Simulation summary

* PtZrS4 (space group P2/m), +0.5% strain applied along the [001] axis: r²SCAN+D3(BJ) volume per atom 20.7 Å3/atom
* WOs3 (space group Pmmn): MACE-MPA-0 (machine-learned potential) volume per atom 14.8 Å3/atom
* Mg3Au4Mn (space group I4/mmm), (001)-plane biaxial strain: +2.25%: SevenNet-0 (machine-learned potential) volume per atom 17.7 Å3/atom
* C6H3F3 (space group C2/c): HSE06+D3 volume per atom 11.1 Å3/atom [lab value: volume 11.65 Å³/atom (233 K, diffraction)]
* D019 InTi3 (space group P6_3/mmc), (0001)-plane biaxial strain: +0.5%: r2SCAN meta-GGA volume per atom 18.1 Å3/atom
* Ti4GaSn (space group P-6m2): DFT (PBEsol) volume per atom 16.7 Å3/atom
* Ga3AsTe3 (space group R3m), at a pressure of 3 GPa: r2SCAN meta-GGA volume per atom 26.6 Å3/atom
* Sn2AgNi (space group P2_1/m): HSE06 hybrid DFT volume per atom 19.2 Å3/atom